Calculations on a 2D sheet of 2H-tungsten disulfide (3 layers) with rev-vdW-DF2 yield a mean distance to the closest neighbouring atom of 2.416 Å, an out-of-plane distance between the outermost atoms of 15.58 Å and a mean interlayer distance of 6.213 Å. Calculations on ZrTi2SnS8 in P2 with PET-OMat-S (machine-learned potential) (remark: doubtful: it includes the strain energy of another functional's geometry) yield an enthalpy of formation of -1.1 eV atom⁻¹. Calculations on Ba2ZrTiO6 in P4/mmm with MACE-MPA-0 (machine-learned potential) yield a second-order elastic constant C44 of 90.65 GPa, a Poisson's ratio from the Hill-averaged bulk and shear moduli of 0.254, a longitudinal wave velocity of the polycrystalline aggregate of 6.825 km/s, a vt (polycrystal) of 3.920 km/s and a Debye temperature ΘD from the average sound velocity of 534.7 K. With PBE+D3(BJ), we obtain for the alpha-cristobalite germanium dioxide (001) surface (9.0 Å film) (remark: doubtful: it includes the strain energy of another functional's geometry) a surface energy γ of 1.5 J/m^2. With DFT-PBE, we obtain for a neutral F vacancy in RbBiF6 in R-3 (under +2% of biaxial strain in the (0001) plane, 24-atom cell, from the pure elements) an energy of formation of 2.1 eV. Calculations on Sr2TiRuO6 in P4/mmm, no. 123 with DFT (LDA) yield a density of states within about 0.4 eV of the Fermi energy of 0.370 states/eV per atom. Calculations on TaTiAl8 in P2/m, no. 10 with EAM (force field) (remark: doubtful: it relaxed to a cell whose proportions differ from the given one's by over 8%) yield a polycrystalline shear modulus in the Voigt-Reuss-Hill approximation of 14.54 GPa, a modulus of elasticity (Hill average) of 40.49 GPa, a largest normal-mode wavenumber at the simulation cell's Brillouin-zone center of 289.9 cm⁻¹ and an excess enthalpy over a mechanical mixture of R-3m TiAl4 and R-3m TaAl4 of 17.82 meV atom⁻¹. Experiment gives Hf (hcp, P63/mmc) a work function of 3.9 eV (photoemission). Calculations on the hcp hafnium (11-20) surface (4.8 Å film) with DFT-PBE yield a work function φ of 3.4 eV. With SevenNet-0 (machine-learned potential), we obtain for PdAu2 in I4/mmm, no. 139 an average volume per atom of 17 Å3/atom. Calculations on Mo3WS4Se4 in R3m with MACE-MPA-0+D3(BJ) (machine-learned potential) yield an average volume per atom of 19 Å3/atom. With PBE+D3(BJ), we obtain for a 2D sheet of ordered In0.5Ga0.5S0.5Se0.5 in R3m, no. 160 (2 layers) a mean distance to the closest neighbouring atom of 2.511 Å, an out-of-plane distance between the outermost atoms of 13.13 Å and a mean interlayer distance of 8.088 Å. Experimentally, GeTe (R3m) has a bulk modulus of 38.7 GPa (rhombohedral, ceramic, 300 K, derived from ultrasonic sound velocities). With DFT-PBEsol, we obtain for α-germanium telluride a bulk modulus of 42 GPa. Experiment gives PtNi3 (Pm-3m) a saturation moment per atom of 0.38 μB (Cu3Au type (L1_2), ordered, annealed, ordered; extrapolated to 0 K). Calculations on L12 PtNi3 in Pm-3m, no. 221 with DFT-PBEsol yield a magnetization M of 0.6 μB/atom. Calculations on a neutral N vacancy in GeSi2N4 in I-42d (28-atom cell) with DFT-PBE yield a total spin moment ms of the cell of 1 Bohr magnetons and a max. atomic spin moment ms of 0.092 Bohr magnetons. Calculations on Sc4AlInN6 in Cmmm, no. 65 with DFT-PBE (remark: doubtful) yield a directionally averaged hole effective mass (harmonic mean) of 0.367 m₀. Calculations on TiNb2MoN4 in P-3m1, no. 164 with PET-MAD-S 1.6 (machine-learned potential) yield a second-order elastic constant C44 of 209.3 GPa.